Computed values

Formula & Space group & Case & Method & Remark & Result & experiment \\
\hline
In2O3: In2O3 with 1 Ga, 1 Sn and 1 H added, and 2 In and 1 O removed, in charge state +2, structure adae2e & - & - & our DFT code (PBEsol) & - & energy from the start -0.68 eV & - \\
Ba3ScPo2Se3 & P63/mcm & - & r2SCAN+rVV10 & - & net moment 0.00 μB per atom & - \\
CuAu-ordered copper aluminum disulfide (100) & - & against: water & HSE06, with the vacuum from r2SCAN+rVV10 & - & ionisation energy by HSE06 6.08 eV; electron affinity by HSE06 3.15 eV & - \\
Si: silicon with 2 B and 1 N added, and 2 Si removed, in charge state −1, structure 1de0ff & - & - & our DFT code (PBEsol) & - & energy from the start -0.48 eV & - \\
InNbTeO5(TeO3) & Pca21 & - & r2SCAN & - & binding energy of a hydrogen-like donor 37.17 meV; orbital radius of a hydrogen-like donor 5.4 Å; static permittivity that screens a point charge 34.3 & - \\
Pd2B (010) & Pnnm & - & PBE & - & surface energy 1.53 J/m² & - \\
ZnTe containing 10^17 P atoms/cm³, grown at 400 °C and anion richness 0.3 (0 = anion-poor, 1 = anion-rich) & - & - & VASP (PBEsol) & an upper limit & log10 of the compensating charge per cm³ 12 & - \\
Al23O27N5 & R3m & - & HSE06 & - & calculated band gap 5.79 eV & Al23O27N5 (spinel, Fd-3m): band gap = 6.2 eV \\
InP doped with Mg to 2.3×10¹³ cm⁻³ at a strain of +0.6% & - & - & VASP (PBEsol) & the next with an even envelope & splitting to the next level 21.3 meV & - \\
GaSb, doped with 10^19.72 cm⁻³ Be, grown at 700 °C with anion share 0.8 & - & - & HSE (33% exact exchange) defect energies in mass action & in holes, at the solubility limit & log10 of the doping limit per cm³ 20.20 & - \\
gallium antimonate (100) & I41md & - & HSE06, with the vacuum from r2SCAN+rVV10 & - & ionisation energy by HSE06 9.13 eV; electron affinity by HSE06 6.22 eV & - \\
HgBe2F6 & C2/c & - & r2SCAN+rVV10 & - & density-of-states mass of the electrons 0.82 mₑ; electron mass in the lightest direction 0.71 mₑ; electron mass in the heaviest direction 1.17 mₑ; electrons' distance to the next band at their edge 1.38 eV; density-of-states mass of the holes 12.25 mₑ; hole mass in the lightest direction 5.29 mₑ & - \\
Au5Ga & P63/mcm & - & r2SCAN & - & energy of formation -0.03 eV per atom & - \\
KClF6 & R-3m & - & HSE06 & - & calculated least direct gap 4.41 eV & - \\
Ra5Cl2F8 & P3m1 & - & r2SCAN & - & volume 22.0 Å³ per atom & - \\
Ba3ScTe2S3 (10-10) & P63/mcm & - & r2SCAN+rVV10 & - & surface energy 0.52 J/m² & - \\
MoRuSi & Pnma & - & r2SCAN & - & net moment 0.00 μB per atom & - \\
cubic antiperovskite Ca3AuN & - & - & r2SCAN+rVV10 & - & energy of formation -0.85 eV per atom & - \\
indium phosphate & I41/amd & - & r2SCAN & - & volume 11.0 Å³ per atom & InPO4 (Cmcm): volume = 11.75 Å³/atom (diffraction) \\
Li2PdSb & Fm-3m & - & r2SCAN & - & energy of formation -0.53 eV per atom & - \\
CsRuGe & P4/nmm & - & PBE & - & energy of formation -0.07 eV per atom & - \\
sulvanite Cu3NbTe4 & P-43m & - & r2SCAN+D4 & - & volume 25.9 Å³ per atom & - \\
Ir(111)-supported Rh3Cu with an applied strain of +1.5% at 110 °C & - & - & our DFT code (PBE) & - & d-band centre -1.79 eV; lowest exchange energy with the second layer 0.00 eV; C-O stretch of atop CO 2020 cm⁻¹; desorption temperature 592 K; CO coverage 0.75 ML & - \\
LiBaCoGe & P21/m & - & PBE & - & calculated band gap 0.00 eV & - \\
bismuth magnesium titanate & R3 & - & r2SCAN & - & density 7.72 g/cm³; energy above competing phases 14 meV/atom; cohesive energy 5.05 eV/atom & - \\
Th3Si5 & P-62m & - & r2SCAN+rVV10 & the magnetic order is undecided & net moment 0.03 μB per atom & - \\
Zr2ON2 & C2/m & - & r2SCAN & - & net moment 0.00 μB per atom & - \\
YScO2Te & Cmcm & - & HSE06 & - & energy of formation -3.03 eV per atom & - \\
PtPb2 & I4/mcm & - & r2SCAN+rVV10 & - & energy of formation -0.17 eV per atom & - \\
Tl2YCuCl6 & R3 & - & r2SCAN+rVV10 & - & volume 26.8 Å³ per atom & - \\
ErNi2Sn & P63/mmc & - & r2SCAN & 4f moments left out & net moment 0.00 μB per atom & - \\
WS2: monolayer WS2 with 1 Au, 1 P and 1 W added, and 2 S removed, structure ec9161 & - & - & our DFT code (PBEsol) & - & energy from the start -0.74 eV & - \\